{"compound": "GeTe", "system": "sheet, +0.5% biaxial strain in its plane", "method": "HSE03", "theoretical minimum direct band gap [eV]": 0.933}
{"compound": "YInGa2Al2P6", "space_group": "Cm", "system": "-2.4% biaxial strain in the (010) plane, other dimensions held", "method": "HSE06@PBE", "theoretical minimum direct band gap [eV]": 2.026}
{"compound": "wurtzite aluminum arsenide", "method": "mBJ", "theoretical minimum direct band gap [eV]": 2.446, "observed": "AlAs (zincblende, F-43m): smallest direct gap 3.14 eV (300 K, transmission)"}
{"compound": "AgAsO3", "space_group": "#160", "method": "PBE0@PBE", "theoretical minimum direct band gap [eV]": 3.111}
{"compound": "Mg2N5P3Si4Zn2", "space_group": "#1", "system": "uniaxial [100] strain of -1%", "method": "DFT-HSE06", "theoretical minimum direct band gap [eV]": 2.777}
{"compound": "Cl6TeTl2", "space_group": "#225", "method": "PBE0@PBE", "theoretical minimum direct band gap [eV]": 4.003}
{"compound": "cubic BaSnO3", "space_group": "Pm-3m", "system": "+2% biaxial strain in the (111) plane", "method": "HSE06@PBE", "theoretical minimum direct band gap [eV]": 2.548, "observed": "unstrained BaSnO3 (Pm-3m): smallest direct gap 3.5 eV (single crystal, onset of direct absorption, approximate, ellipsometry)"}
{"compound": "molybdenum ditelluride (MoTe2)", "system": "2D slab, +3% in-plane biaxial strain", "method": "DFT-HSE06", "theoretical minimum direct band gap [eV]": 1.313}
{"compound": "rock-salt scandium mononitride", "system": "(001) plane strained biaxially by +1%", "method": "DFT-HSE06", "theoretical minimum direct band gap [eV]": 2.008, "observed": "unstrained ScN (rock-salt, Fm-3m): smallest direct gap 2.1 eV"}
{"compound": "RbGeI3", "space_group": "Pm-3m", "method": "DFT-PBEsol", "theoretical minimum direct band gap [eV]": 0.294}
{"compound": "Mg4SnSiO8", "space_group": "F-43m", "method": "PBEsol+U", "theoretical minimum direct band gap [eV]": 3.171}
{"compound": "cubic BaTiO3", "space_group": "Pm-3m", "method": "GW (G₀W₀@PBE)", "theoretical minimum direct band gap [eV]": 3.190, "observed": "band gap 3.41 eV (thermal gap from high-temperature equilibrium conductivity (above 600 C), conductivity minimum vs PO2)"}
{"compound": "CaCd2Cl8Mg", "space_group": "#10", "system": "shear strain of +3.38% between the [010] and [100] directions", "method": "PBE+D3(BJ)", "theoretical minimum direct band gap [eV]": 3.809}
{"compound": "WMoSe4", "space_group": "P-3m1", "system": "-0.5% uniaxial strain along [11-20]", "method": "GFN1-xTB (tight binding)", "theoretical minimum direct band gap [eV]": 1.248, "observed": "unstrained WMoSe4 (alloy, P63/mmc): smallest direct gap 1.56 eV (optical absorption at room temperature)"}
{"compound": "AlGaO3", "space_group": "R3c", "method": "SCAN", "theoretical minimum direct band gap [eV]": 4.681, "observed": "AlGaO3 (alloy, R-3c): band gap 6.45 eV (film, XPS energy-loss onset)"}
{"compound": "NaAuRe2O8", "space_group": "I-4", "method": "DFT-r2SCAN", "theoretical minimum direct band gap [eV]": 1.681}
{"compound": "cubic strontium titanium oxide", "space_group": "#221", "system": "(001) plane strained biaxially by +3%", "method": "DFT-HSE06", "theoretical minimum direct band gap [eV]": 3.584, "observed": "unstrained SrTiO3 (perovskite, Pm-3m): smallest direct gap 3.75 eV (ellipsometry)"}
{"compound": "Al4Se3S", "space_group": "P3m1", "system": "+1.5% biaxial strain in the (0001) plane", "method": "GW (G₀W₀@PBE)", "theoretical minimum direct band gap [eV]": 2.979}
{"compound": "ZrSi2O6", "space_group": "C2", "method": "DFT-HSE06", "theoretical minimum direct band gap [eV]": 7.215}
{"compound": "F6NaTiTl", "space_group": "#216", "system": "constrained to the KNaTiF6 lattice", "method": "r2SCANh", "theoretical minimum direct band gap [eV]": 4.680}
{"compound": "GeSi7", "space_group": "#25", "system": "pressurized to 1 GPa", "method": "HSE06@PBE", "theoretical minimum direct band gap [eV]": 1.200}
{"compound": "CuTaS3", "space_group": "Pnma", "system": "+2% biaxial strain in the (001) plane", "method": "r2SCAN0", "theoretical minimum direct band gap [eV]": 2.172, "observed": "CuTaS3 (Pnma): optical gap 1.0 eV (roughly, at an unstated temperature, by diffuse reflectance, on a powder)"}
{"compound": "scandium(III) telluride (Sc2Te3)", "system": "2D slab, uniaxial Δa/a0 = +2%, with a the shortest lattice vector", "method": "DFT-HSE06", "theoretical minimum direct band gap [eV]": 1.914}
{"compound": "Cs2SrV4O12", "space_group": "P4/mmm", "method": "DFT-r2SCAN", "theoretical minimum direct band gap [eV]": 2.958}
{"compound": "GaInSe2", "space_group": "#160", "method": "GW (G₀W₀@PBE)", "theoretical minimum direct band gap [eV]": 1.107}
{"compound": "anatase titania", "space_group": "#141", "method": "GW (G₀W₀@PBEsol)", "theoretical minimum direct band gap [eV]": 4.042, "observed": "smallest direct gap 3.5 eV (anatase)"}
{"compound": "CaZnCd2F8", "space_group": "Immm", "method": "HSE06@PBE", "theoretical minimum direct band gap [eV]": 6.003}
{"compound": "SSeSn", "space_group": "#160", "system": "uniaxial [1-100] strain of -1.6%", "method": "DFT-PBE", "theoretical minimum direct band gap [eV]": 0.539}
{"compound": "Ga5InN6", "space_group": "#10", "system": "constrained to the Sc5InN6 lattice", "method": "DFT-HSE06", "theoretical minimum direct band gap [eV]": 1.520}
{"compound": "Mo2SSe3Te4W2", "system": "2D slab", "method": "HSE06@PBE", "theoretical minimum direct band gap [eV]": 1.743}
{"compound": "GeSnO2", "space_group": "P4mm", "method": "rVV10", "theoretical minimum direct band gap [eV]": 2.101}
{"compound": "Mg3S2Se", "space_group": "#156", "method": "r2SCAN0+D4", "theoretical minimum direct band gap [eV]": 4.640}